Simulation summary

Formula & System & Functional & VBM depth below vacuum [eV] & measured \\
\hline
α-germanium selenide & sheet, layer count 1 & HSE03 & 4.7 & GeSe (orthorhombic (GeS-type, Pnma)): ionisation energy = 5.47 eV (photoemission) \\